DFT results

Q: What does B3LYP+SOC give for PdHgF6 [R-3]?
A: The computed smallest valence-to-conduction band gap at the same k-point is 3.845 eV.

Q: What does HSEsol give for ZnAlAsS [R3m]?
A: The computed smallest valence-to-conduction band gap at the same k-point is 2.137 eV.

Q: What does HSE06 give for Ba₃SiO [Imma]?
A: The computed smallest valence-to-conduction band gap at the same k-point is 0.382 eV.

Task: estimate the GW (G0W0 from PBE) result for SrAg2PbCl6 [R-3] (at 1.5 GPa).
Answer: computed smallest valence-to-conduction band gap at the same k-point 5.029 eV

As measured, Ga3P2Sb (alloy, F-43m) has a band gap of 1.65 eV (film).
Task: estimate the HSE06 result for Ga₃P₂Sb [I-4m2].
Answer: computed smallest valence-to-conduction band gap at the same k-point 1.285 eV

Task: estimate the LDA (VWN) result for SrNiF₆ [R-3m] ((11-20)-plane biaxial strain: -4.5%).
Answer: computed smallest valence-to-conduction band gap at the same k-point 1.394 eV

Task: estimate the HISS result for 3R-CuAlO₂ (+3% (10-10) biaxial strain, out-of-plane dimension fixed).
Answer: computed smallest valence-to-conduction band gap at the same k-point 4.704 eV

As measured, unstrained CuCd2InSe4 (alloy, F-43m) has a band gap of 1.05 eV.
Q: What does SOGGA11-X give for CuCd2InSe4 [Cm] (-1% biaxial strain in the (010) plane)?
A: The computed smallest valence-to-conduction band gap at the same k-point is 2.450 eV.

Q: What does RS-DDH give for CaV2O6 [C2/m] (-3% biaxial strain in the (001) plane)?
A: The computed smallest valence-to-conduction band gap at the same k-point is 5.460 eV.

Task: estimate the r2SCANh result for CsRbY₂Se₄ [P-6m2].
Answer: computed smallest valence-to-conduction band gap at the same k-point 3.672 eV

In the lab, unstrained MgSe (zinc blende, F-43m) shows a band gap of 4.05 eV (300 K).
Task: estimate the PBEsol result for MgSe [P4₂/mnm] (+1.6% (100) biaxial strain, out-of-plane dimension fixed).
Answer: computed smallest valence-to-conduction band gap at the same k-point 2.379 eV

Task: estimate the M06-SX result for SiTe [Cmc21].
Answer: computed smallest valence-to-conduction band gap at the same k-point 1.203 eV

Measurements on MgSiN2 (Pna21) find a smallest direct gap of 6.35 eV (film, optical transmittance).
Task: estimate the HSE06 result for orthorhombic MgSiN₂ [Pna2₁] (+2.4% uniaxial deformation along [100], cell otherwise fixed).
Answer: computed smallest valence-to-conduction band gap at the same k-point 5.743 eV

Q: What does evGW0@PBEsol give for MgCd₅S₃Se₃ [P3m1]?
A: The computed smallest valence-to-conduction band gap at the same k-point is 1.870 eV.

Q: What does PBE0 give for NaRhS₂ [P-3m1] (+2% uniaxial deformation along [11-20])?
A: The computed smallest valence-to-conduction band gap at the same k-point is 2.919 eV.

Q: What does revM06 give for GaAl3N2P2 [Pm]?
A: The computed smallest valence-to-conduction band gap at the same k-point is 3.180 eV.

Task: estimate the PBEsol result for GaAl₂N₂P [P2₁].
Answer: computed smallest valence-to-conduction band gap at the same k-point 2.680 eV

Experiment gives ScNbO4 (P2/c) an optical gap of 4.8 eV (from a fit with excitons, not a Tauc plot, at room temperature, by diffuse reflectance, on a powder).
Task: estimate the r2SCAN+D3(BJ)-ATM result for ScNbO₄ [C2/m] (+2.4% (001) biaxial strain, out-of-plane dimension fixed).
Answer: computed smallest valence-to-conduction band gap at the same k-point 4.117 eV

Task: estimate the PBE0 result for Cd₂Sn₂As₂BiSb [C2] (+2.4% uniaxial deformation along [100]).
Answer: computed smallest valence-to-conduction band gap at the same k-point 0.543 eV, strain-induced change in total energy 2.912 meV per atom and uniaxial tensile stress (negative in compression) 1.199 GPa

Task: estimate the HSE06 result for ordered Si₀.₅Ge₀.₅ [P-6m2].
Answer: computed smallest valence-to-conduction band gap at the same k-point 1.288 eV

Task: estimate the DD-r2SCANH+SOC result for InAlO3 [Cmc21].
Answer: computed smallest valence-to-conduction band gap at the same k-point 5.690 eV

Task: estimate the DD-r2SCANH result for Cd₂Sn₂AsP₃ [C2].
Answer: computed smallest valence-to-conduction band gap at the same k-point 0.961 eV

Q: What does optB88-vdW give for ordered PbS₀.₈Se₀.₂ [R3m]?
A: The computed smallest valence-to-conduction band gap at the same k-point is 1.900 eV.

Q: What does evGW0@r2SCAN give for CsRb₂Au₃As₂ [R-3m]?
A: The computed smallest valence-to-conduction band gap at the same k-point is 1.906 eV.

Task: estimate the LDA result for Al₂SnSe [I-42d] (in the Al₂SnTe lattice) (remark: doubtful: the gap is so narrow that the bands may be crossed or inverted).
Answer: computed smallest valence-to-conduction band gap at the same k-point 0.129 eV

Task: estimate the HISS result for Rb₄Au₄Se₂TeS [Imm2].
Answer: computed smallest valence-to-conduction band gap at the same k-point 3.222 eV

Q: What does HSE06 give for Al₃PSb₂ [Imm2] (+4.5% (001) biaxial strain, out-of-plane dimension fixed)?
A: The computed smallest valence-to-conduction band gap at the same k-point is 1.457 eV.

Q: What does r2SCAN+D3(BJ) give for CuAgZnGeS₄ [I-4] (strained +3.38% in shear between [110] and [001])?
A: The computed smallest valence-to-conduction band gap at the same k-point is 0.781 eV.

Q: What does HSE06 give for LaCu₄In [F-43m]?
A: The computed smallest valence-to-conduction band gap at the same k-point is 0.613 eV and the hole effective mass (harmonic mean over directions) is 0.168 m0.

Q: What does TASK give for GaAlBP₃ [P3m1] (+1.5% (0001) biaxial strain, out-of-plane dimension fixed)?
A: The computed smallest valence-to-conduction band gap at the same k-point is 1.566 eV.

Task: estimate the r2SCAN result for MgSnPSb [I2₁2₁2₁] (in the MgSnPAs lattice).
Answer: computed smallest valence-to-conduction band gap at the same k-point 0.915 eV

Q: What does HSE06 give for CsBiIn₂Br₆ [R3] (remark: doubtful: two programs disagree under PBEsol)?
A: The computed smallest valence-to-conduction band gap at the same k-point is 3.203 eV.